Task: estimate the B3LYP result for Cs2ZnGe3Se8 (space group P2_12_12_1, No. 19) (remark: it relaxed far from the starting structure).
Answer: E_f -0.76 eV per atom

Task: estimate the revPBE+D3 result for YNiC2 (space group Amm2).
Answer: E_f -0.37 eV per atom

Task: estimate the B3LYP result for mercurous chloride (space group I4/mmm, No. 139).
Answer: E_f -0.59 eV per atom
In the lab, it shows a formation enthalpy of -262 kJ/mol for Hg2Cl2 (calorimetry).

Q: What does MS2 give for cubic perovskite potassium manganese fluoride (space group Pm-3m, No. 221)?
A: The V/N is 14.7 Å^3/atom.
Measurements on it find a volume of 14.65 Å³/atom (293 K, diffraction).

Task: estimate the MS2 result for scheelite-type zirconium germanate.
Answer: modulus of elasticity in shear (isotropic) 91.9 GPa, orientation-averaged Young's modulus 243 GPa, polycrystalline Poisson's ratio ν 0.322, elastic tensor component C11 416 GPa, elastic tensor component C12 182 GPa and elastic tensor component C13 142 GPa

Task: estimate the r2SCANh result for chalcopyrite ZnGeP2 (space group I-42d).
Answer: lattice parameter a 5.446 Å and unit cell dimension c 10.705 Å
Measurements on it find a = 5.467, c = 10.715 Å (chalcopyrite).

Task: estimate the PBE+D3 result for EuPd2Si2 (space group I4/mmm, No. 139).
Answer: V/N 17.3 Å^3/atom

Task: estimate the HSE06+D3 result for rock-salt RbBr (space group Fm-3m).
Answer: Debye temperature θD 142 K
When it is measured, the Debye temperature is 130 K (298 K, from elastic constants).

Q: What does HSEsol give for CsBa2SnS4Cl (space group P2_1/c, No. 14)?
A: The computed bandgap energy is 3.77 eV.
Measurements on CsBa2SnS4Cl (α, monoclinic) find a band gap of 2.6 eV.

Task: estimate the optB88-vdW result for rock-salt sodium bromide.
Answer: elastic tensor component C33 49.1 GPa, elastic tensor component C44 10.4 GPa and elastic tensor component C66 10.4 GPa
When it is measured, the C44 is 9.7 GPa (rock-salt, single crystal, 293 K).

Task: estimate the r2SCANh result for GaV4S8 (space group F-43m).
Answer: V/N 18.2 Å^3/atom
Experiment gives GaV4S8 (F-43m) a volume of 17.34 Å³/atom (diffraction).

Q: What does HSEsol give for CrCl2 (space group Pnnm)?
A: The E_f is -1.47 eV per atom.
In experiments on it, the formation enthalpy is -94.5 kcal/mol (orthorhombic, 298 K).

Q: What does r2SCAN+D4 give for Na2Ti2Sb2O (space group I4/mmm) (remark: in its own antiferromagnetic order)?
A: The net magnetic moment μ is 0.00 Bohr magnetons per atom.

Q: What does PBE0 give for c-boron phosphide?
A: The lattice parameter a is 4.524 Å.
As measured, it has a = 4.538 Å (zinc blende, single crystal, 100 K, single-crystal XRD).

Q: What does rev-vdW-DF2 give for perovskite samarium scandate?
A: The modulus of elasticity in shear (isotropic) is 86.0 GPa, the orientation-averaged Young's modulus is 221 GPa, the polycrystalline Poisson's ratio ν is 0.284, the elastic tensor component C11 is 301 GPa, the elastic tensor component C12 is 116 GPa and the elastic tensor component C13 is 128 GPa.

Task: estimate the r2SCAN0 result for rutile SnO2 (space group P42/mnm).
Answer: V/N 11.8 Å^3/atom
Measurements on it find a volume of 11.92 Å³/atom (diffraction).